GGA-PBEsol predicts that NiCuAl3 (space group P-3m1) has a density of states within about 0.2 eV of the Fermi energy of 0.187 states/eV per atom, a GH of 86.38 GPa, a Young's modulus E in the Hill approximation of 211.7 GPa, an elastic stiffness c11 of 234.2 GPa, an elastic stiffness c12 of 84.11 GPa and an elastic stiffness c13 of 56.47 GPa.

SevenNet-0+D3(BJ) (machine-learned potential) predicts that argutite (GeO₂) has a formation energy from the elements of -1.8 eV atom⁻¹. In the lab, it shows a formation enthalpy of -580.1 kJ/mol (298.15 K).

GGA-PBE gives Co substituting for Si (site 7 of 7) in GeSi7 (space group R3m) (1 in 28) (remark: doubtful: the moment doesn't fit the electron count, so bands are partly filled on this k-mesh) a total spin magnetic moment of the cell of 0.814 Bohr magnetons and a maximum atom-resolved spin moment of 0.492 Bohr magnetons.

GGA-PBEsol gives the (110) zinc blende CuCl surface (space group F-43m, cubic) (film 5.6 angstroms in thickness) an ionisation energy of 5.4 eV.

PBE0@PBE gives Cd₂Al₄S₇O (space group R3m, rhombohedral) a theoretical band gap of 2.5 eV.

GGA-PBE gives CdZnO2 (space group P3m1) a length of lattice vector a of 3.420 Å and a c-axis length of 17.22 Å.

PET-OMAD-S (machine-learned potential) gives Sn3Ge9Si4 (space group P3m1) an elastic stiffness c44 of 28.24 GPa.

r²SCAN gives a neutral missing La atom (v(La)) in Li₂LaAl (space group Fm-3m, cubic) (32-atom supercell, elemental reference states) (remark: doubtful: it includes the strain energy of another functional's geometry) a formation energy of 1.3 eV.

GGA-PBE gives the (11-20) InGaNAs surface (space group R3m, rhombohedral) (film 7.4 angstroms in thickness) an EA of 4.4 eV.

DFT-LDA gives a neutral missing Cd atom (v(Cd)) in Cu₂CdO₄ (space group I4₁/amd, tetragonal) (28-atom supercell, elemental reference states) a formation energy of 4.7 eV.

PBE+D3(BJ) predicts that Sb substituting for Se (site 7 of 7) in W3MoSSe7 (space group P3m1) (1 in 28) (remark: doubtful: the moment doesn't fit the electron count, so bands are partly filled on this k-mesh) has a total spin magnetic moment of the cell of 0.630 Bohr magnetons and a maximum atom-resolved spin moment of 0.083 Bohr magnetons.

PBE+D3(BJ) predicts that neutral antisite Sn on the S sublattice (Sn(S)) in Sn₂SSe₃ (space group Pm, monoclinic) (24-atom supercell, elemental reference states) has a formation energy of 1.3 eV.

PBE+D3(BJ) predicts that Bi₂Sb₂SeS₃Te₂ (space group Pm, monoclinic) (remark: doubtful) has a directional harmonic mean hole mass ⟨1/mh*⟩⁻¹ of 0.383 m_0.

GGA-PBEsol predicts that YSc₂GaAlN₅ (space group Cm, monoclinic) has an average bond length from Y to its 6 closest atoms of 2.322 Å and an average bond length from Sc to its 6 closest atoms of 2.242 Å.

HSE06@PBE gives the (10-11) T2-MgAl₂C₂ surface (film 7.9 angstroms in thickness) an ionisation energy of 4.1 eV.

GGA-PBEsol gives the (010) Ge₂Sb₂Te₅ surface (space group Cm, monoclinic) (film 6.0 angstroms in thickness) an EA of 3.9 eV.

GGA-PBE gives the (001) surface of tetragonal WSi2 (space group I4/mmm) (15.6 Å film) a density of states within about 0.2 eV of the Fermi energy of 0.362 states/eV per atom.

MACE-MPA-0+D3(BJ) (machine-learned potential) predicts that Ba2SrCaSn4O12 (space group I4/mmm) has a formation energy from the elements of -2.4 eV atom⁻¹.

GGA-PBEsol predicts that the (0001) TaGeSi surface (space group P3₂12, trigonal) (film 8.9 angstroms in thickness) has a density of states within about 0.2 eV of the Fermi energy of 0.701 states/eV per atom.

PW91 gives In₃Al₅GaN₉ (space group P3, trigonal) (long dopant–dopant distance) (remark: doubtful: it includes the strain energy of another functional's geometry) an energy of the pair relative to the two isolated defects of 0.010 eV.

r²SCAN predicts that the (110) Rb₂ClI surface (space group P4/mmm, tetragonal) (film 11.7 angstroms in thickness) has a mean NN distance of 3.467 Å, a film thickness t from the outermost nuclear positions of 9.566 Å and a shortest interatomic distance d_min of 3.283 Å.

MACE-MPA-0 (machine-learned potential) gives TiNbGe₂Si₂ (space group C2, monoclinic) a formation energy from the elements of -0.5 eV atom⁻¹.

GGA-PBEsol predicts that zinc blende SnC (space group F-43m, cubic) has a cell volume per atom of 16 Å3/atom.

GGA-PBEsol predicts that the (110) ZrTaSi₄ surface (space group F222, orthorhombic) (film 4.3 angstroms in thickness) has a density of states within about 0.2 eV of the Fermi energy of 0.639 states/eV per atom.

r²SCAN+D4 predicts that 6H-CdI2 (space group P3m1) has a theoretical band gap of 2.6 eV. Experimentally, CdI2 (hexagonal) has a band gap of 3.47 eV.

r²SCAN+rVV10 predicts that a neutral interstitial O atom (Oᵢ) in Mn₃PtNi₂Sb₃ (space group P3m1, trigonal) (36-atom simulation cell) has a density of states within about 0.4 eV of the Fermi energy of 0.298 states/eV per atom, a spin polarisation in the vicinity of the Fermi level of 43.44 %, a total spin magnetic moment of the cell of 48.43 Bohr magnetons and a maximum atom-resolved spin moment of 3.945 Bohr magnetons.

HSE06@PBE gives the (100) HfO₂ surface (space group P4₂/nmc, tetragonal) (film 10.8 angstroms in thickness) a theoretical band gap of 5.5 eV. In experiments on bulk HfO2 (phase not stated), the band gap is 5.55 eV.

WC gives the (110) zircon-type BNbO₄ surface (film 6.5 angstroms in thickness) an EA of 5.1 eV.

DFT-LDA predicts that the (11-20) surface of CuPt-ordered InGaSb2 (space group R3m) (4.5 Å film) (remark: doubtful: it includes the strain energy of another functional's geometry) has a surface energy σ of 0.5 J/m2.

DFT-LDA gives the (110) surface of CoNiSi2 (space group Pmm2) (4.4 Å film) a density of states within about 0.2 eV of the Fermi energy of 0.780 states/eV per atom and a maximum atom-resolved spin moment of 0.000 Bohr magnetons.

SevenNet-l3i5 (machine-learned potential) predicts that IrSi (space group P213) has a cell volume per atom of 13 Å3/atom. In experiments on IrSi (Pnma), the volume is 13.99 Å³/atom (diffraction).

PET-OMAD-S (machine-learned potential) predicts that ZnHg₂S₂Se (space group P1, triclinic) has a cell volume per atom of 24 Å3/atom.